DFT results

We ran DFT (PBEsol) on a (100)-oriented film of MgBaAsF (~11 Å thick, indexed on the ordered crystal's axes, outermost As replaced by P) and found that its E<sub>vac</sub> − E<sub>VBM</sub> is 3.74 eV. We ran evGW0@r2SCAN on Cs<sub>2</sub>As<sub>2</sub>P [No. 69] and found that its theoretical band-gap energy is 1.78 eV. When CdUO<sub>4</sub> [No. 65] is calculated with SOGGA, the theoretical band-gap energy is 2.00 eV. When the (100) surface plane of CoUP<sub>2</sub> [No. 129] (3.6 Å slab) is calculated with DFT (PBEsol), the magnetic moment per atom is 0.47 Bohr magnetons per atom. When the (100) surface plane of SnCs<sub>2</sub>Br<sub>4</sub>I<sub>2</sub> [No. 139] (7.9 Å slab) is calculated with AM05, the E<sub>vac</sub> − E<sub>VBM</sub> is 6.15 eV. We ran rev-vdW-DF2 on the neutral V<sub>Pd</sub> defect (next to 3 In and 9 Pd) in InPd<sub>5</sub> [No. 155] (24-atom simulation cell) and found that its density of electronic states g(E) within roughly 0.4 eV on either side of the Fermi level is 0.945 states/eV per atom. When VCo4Ga3 [I4/mmm] is calculated with DFT (r2SCAN), the min. optical phonon freq. at Γ (imag. as negative) is 155.0 cm-1. We ran hybrid DFT (HSE06) on a (001)-oriented film of NiMoB<sub>2</sub> (~13 Å thick, indexed on the ordered crystal's axes, outermost Ni replaced by Co) and found that its magnetic moment per atom is 0.11 Bohr magnetons per atom. When gamma′-AlNi<sub>3</sub> [No. 221] is calculated with DFT (PBEsol), the lattice parameter along the a axis is 3.519 Å, the mass density is 7.737 g/cm^3, the average nearest-neighbour interatomic distance is 2.488 Å and the closest atom–atom distance is 2.488 Å. In the lab, it shows a = 3.56 Å (L12, no ternary addition) and a density of 7.5 g/cm³. We ran N12 on the (010) surface plane of Ga<sub>2</sub>ScN<sub>3</sub> [No. 36] (8.6 Å slab) and found that its theoretical direct gap E<sub>g</sub>,dir is 1.963 eV. We ran DFT-LDA on the (001) surface plane of B19 IrW (19.2 Å slab) and found that its density of electronic states g(E) within roughly 0.2 eV on either side of the Fermi level is 0.737 states/eV per atom. When a (110) film of Fe4Ge (about 9 Å thick, with Os for the outermost Fe) is calculated with DFT (r2SCAN) (remark: doubtful), the work function Φ is 4.82 eV. When Pd<sub>2</sub>Ba<sub>2</sub>Se<sub>3</sub>S [No. 6] is calculated with DFT (r2SCAN) (remark: doubtful), the hole conductivity effective mass (directional harmonic mean) is 1.539 mₑ. When the Sn<sub>Bi</sub> defect in BiLiCs<sub>2</sub> [No. 63] (1 of 8 replaced) is calculated with hybrid DFT (HSE06), the total spin magnetic moment of the cell is 1 μB and the maximum spin magnetic moment on a single atom is 0.247 μB. We ran DD-r2SCANH on the P<sub>Se</sub> defect in Ga<sub>2</sub>SeTe<sub>2</sub> [No. 9] (1 of 6 replaced) and found that its theoretical max. energy gap near E<sub>F</sub> is 1.356 eV, its theoretical ε(lowest unoccupied) − ε(highest occupied) is 1.356 eV, its total spin magnetic moment of the cell is 1 μB and its maximum spin magnetic moment on a single atom is 0.466 μB. Experiment gives undoped Ga2SeTe2 (defect zincblende, vacancies without long-range order, F-43m) a band gap of 1.27 eV (optical transmission and reflectance). We ran DFT (PBEsol) on the (010) surface of Sr3Al2Si2 [Immm] (9.5 Å film) and found that its density of electronic states g(E) within roughly 0.2 eV on either side of the Fermi level is 0.583 states/eV per atom. When the S<sub>O</sub> defect (next to 2 Ca and 2 Sn) in Sn<sub>2</sub>Ca<sub>3</sub>O<sub>7</sub> [No. 36] (1 of 14 replaced) is calculated with MACE-MPA-0 (machine-learned potential), the substitution energy is 3.27 eV. When calcium scandium tantalum oxide (Ca$_2$ScTaO$_6$) [#225] is calculated with DFT-LDA, the hole conductivity effective mass (directional harmonic mean) is 1.220 mₑ and the frequency of the highest optical mode at Γ in the computed cell is 941.5 cm-1. We ran r2SCAN+D3(BJ) on the Te<sub>Se</sub> defect (site 2 of 3) in a sheet of PtSSe (1 of 9 replaced) and found that its theoretical max. energy gap near E<sub>F</sub> is 1.474 eV and its theoretical ε(lowest unoccupied) − ε(highest occupied) is 1.474 eV. We ran DFT (r2SCAN) on the (010) surface plane of PtMoHf<sub>2</sub>Si<sub>2</sub> [No. 31] (13.4 Å slab) and found that its density of electronic states g(E) within roughly 0.2 eV on either side of the Fermi level is 0.533 states/eV per atom. When ZnTi<sub>2</sub>Ge<sub>3</sub> [No. 38] is calculated with DFT (PBEsol), the min. optical phonon freq. at Γ (imag. as negative) is 91.49 cm-1. We ran DFT (r2SCAN) on Ga substituting for Hg (site 2 of 2) in Hg2GeSe4 [I-4] (1 in 10) and found that its lattice parameter along the a axis is 5.808 Å, its cell parameter along the c axis is 11.30 Å, its average distance from the impurity site to the 4 nearest atoms is 2.453 Å and its volume change per atom is 0.069 %. We ran DD-r2SCANH on the Si<sub>O</sub> defect in α-PbO2-type SnO<sub>2</sub> (1 of 16 replaced) (remark: doubtful) and found that its theoretical max. energy gap near E<sub>F</sub> is 2.137 eV. In the lab, SnO2 (Pbcn) shows a band gap of 3.74 eV (film, optical transmission). When Sr<sub>2</sub>RbCsCl<sub>6</sub> [No. 65] is calculated with PET-OMat-S+D3(BJ) (machine-learned potential), the Hill-averaged shear modulus G<sub>H</sub> is 9.42 GPa, the Hill-averaged Young's modulus is 24.70 GPa, the frequency of the highest optical mode at Γ in the computed cell is 237.0 cm-1, the ν (Hill average) is 0.311, the longitudinal acoustic velocity (polycrystalline average) is 3.428 km/s and the v<sub>t</sub> (polycrystal) is 1.794 km/s.